DFT results

At the PBEsol level, the (10-11) facet of calcium nickel boride CaNi4B (space group P6/mmm, hexagonal) (non-spin-polarized) shows a surface energy of 1.99 J/m2. At the r2SCAN level, the (210) facet of L21 Cu2TiIn shows a work function of 4.24 eV. According to r2SCAN, GdCoSi2 (space group Cmcm) has a largest atomic moment of 7.08 μB, a magnetisation of 0.00 T, a size of the spin polarisation at Fermi level of 0.00 % and a lead of parallel spins over the best other order of -12 meV per magnetic atom. At the r2SCAN level, the lanthanum beryllium aluminum sulfide La3BeAlS7 (space group P6_3, hexagonal) shows a shear modulus of 28 GPa and a Young's modulus of 72 GPa. According to HSEsol, Ag16In8Al7BSe32 (space group I-4, tetragonal) has a volume of 25.1 Å³/atom. According to PBEsol, the zirconium tantalum antimonide ZrTaSb (space group I4/mmm, tetragonal) has a formation energy of -0.51 eV/atom. At the r2SCAN level, a neutral Mo vacancy in Gd4Mo4O11 (space group Pbam) shows a change of the net moment by a vacancy of 0.08 μB. According to r²SCAN+rVV10, ZnBeTe2 (space group I-42d) has a bulk modulus of 56 GPa. According to r2SCAN, Pt9Ga3B4 (space group P-62c) has a bulk modulus of 208 GPa. According to HSE06, the potassium strontium uranium oxide K4SrU3O12 (space group Im-3m, cubic) has a calculated band gap with spin-orbit coupling of 3.23 eV. At the r2SCAN level, Hf2ZrN (space group Cmmm) shows a formation energy of -1.04 eV/atom. At the HSE06 level, the lutetium scandium indium oxide LuSc15In32O72 (space group P3, trigonal) shows a calculated band gap with spin-orbit coupling of 3.98 eV. At the r²SCAN+U level, BaMn(PO4)F2 (space group P2_1/c, monoclinic) shows a density of 4.56 g/cm³ and an energy above competing phases of -32 meV/atom. According to r2SCAN, the (001) facet of Hf2SiAs3 (space group P-4m2, tetragonal) (remark: on (001), N next to Hf, H to As) has a barrier to splitting adsorbed NH3 in r2SCAN of 1.54 eV, a barrier to splitting gaseous NH3 in r2SCAN of 0.89 eV, an energy of NH3's fragments side by side in r2SCAN of 0.54 eV and a transition-state energy for splitting NH3 in r2SCAN of 0.893 eV. At the r2SCAN level, v_O[0] in gadolinium molybdenum oxide Gd2Mo4O15 (space group P-1, triclinic) shows a change of the net moment by a vacancy of 0.00 μB. At the r2SCAN level, Ba3Si6O12N2 (space group P-3) shows a net magnetic moment of 0.00 μB/atom. At the r2SCAN level, antiperovskite Ca3AuN shows a shear modulus of 32 GPa and a Young's modulus of 81 GPa. At the HSE06+D3 level, the gallium aluminum nitride Ga3AlN4 (space group Pm, monoclinic) shows a formation energy of -0.89 eV/atom. According to r2SCAN, Ta4NbMo3 intermetallic (space group Pmmm, orthorhombic) has a density of 13.52 g/cm³, an energy above competing phases of 23 meV/atom, a cohesive energy of 7.03 eV/atom and a states at Fermi level of 0.92 per eV per atom. At the HSE06 level, the lanthanum indium titanium oxide La24InTi7O48 (space group P1, triclinic) shows a density of 5.80 g/cm³ and an energy above competing phases of 81 meV/atom. According to r2SCAN, the scandium titanium platinum nitride ScTi2PtN (space group Cmcm, orthorhombic) has a bulk modulus of 168 GPa. According to r²SCAN+rVV10, the bismuth chromium oxide BiCrO3 (space group Pnma, orthorhombic) has a net magnetic moment of 0.00 μB/atom. In the lab, BiCrO3 (C2/c) shows a saturation moment per atom of 0.01 μB (in a saturating field, approximate weak net moment of antiferromagnet, below 120 K). According to r²SCAN+rVV10, without spin-orbit coupling, at 300 K, Sc2TeS2 (space group Immm, orthorhombic) has a density-of-states mass of the electrons of 1.10 mₑ and a density-of-states mass of the holes of 0.39 mₑ. At the r2SCAN level, the hafnium tin nitride Hf5Sn2N3 (space group R-3m, rhombohedral) shows a volume of 15.5 Å³/atom. According to r²SCANh, v_Sn[0] in thallium mercury tin telluride Tl2HgSnTe4 (space group I-42m, tetragonal) (at the Sn-rich extreme) has a formation energy of 2.02 eV. According to r2SCAN, Ca3Pt2Ga2 intermetallic (space group Pbcm, orthorhombic) has a formation energy of -0.94 eV/atom. According to r2SCAN, Nd2NiRu intermetallic (space group P2_1/m, monoclinic) has a shear modulus of 22 GPa and a Young's modulus of 60 GPa. At the r2SCAN level, the (001) surface of Pd5CdP (space group P4/mmm) shows an adsorption energy of H by r2SCAN of -0.49 eV, an adsorption energy of CO by r2SCAN of -1.548 eV and an adsorption energy of H less that of CO by r2SCAN of 1.06 eV. At the r²SCAN+rVV10 level, the niobium iridium telluride Nb2IrTe6 (space group P-31m, trigonal) shows a calculated band gap of 0.00 eV. At the r²SCAN+rVV10 level, the calcium aluminum oxide Ca3Al2O6 (space group I4/mmm, tetragonal) shows a volume of 11.4 Å³/atom. Experiment gives Ca3Al2O6 (Pm-3m) a volume of 13.43 Å³/atom (diffraction). According to r²SCAN, harmonic, the scandium gallium oxide Sc3GaO (space group Pm-3m, cubic) has a lowest optical phonon at Γ (negative if imaginary) by r2SCAN of 147 cm⁻¹, a highest phonon at Γ without the LO shift by r2SCAN of 518 cm⁻¹, a lowest phonon among the waves that double the cell (negative if imaginary) by r2SCAN of 43 cm⁻¹, a most imaginary phonon (negative, or 0 if there is none) by r2SCAN of 0 cm⁻¹, a top of the phonon spectrum by r2SCAN of 518 cm⁻¹ and a mean phonon frequency by r2SCAN of 241 cm⁻¹. At the r2SCAN level, the barium gallium aluminum sulfide BaGaAlS4 (space group P4/nbm, tetragonal) shows a density of 3.31 g/cm³, an energy above competing phases of 9 meV/atom and a cohesive energy of 4.46 eV/atom.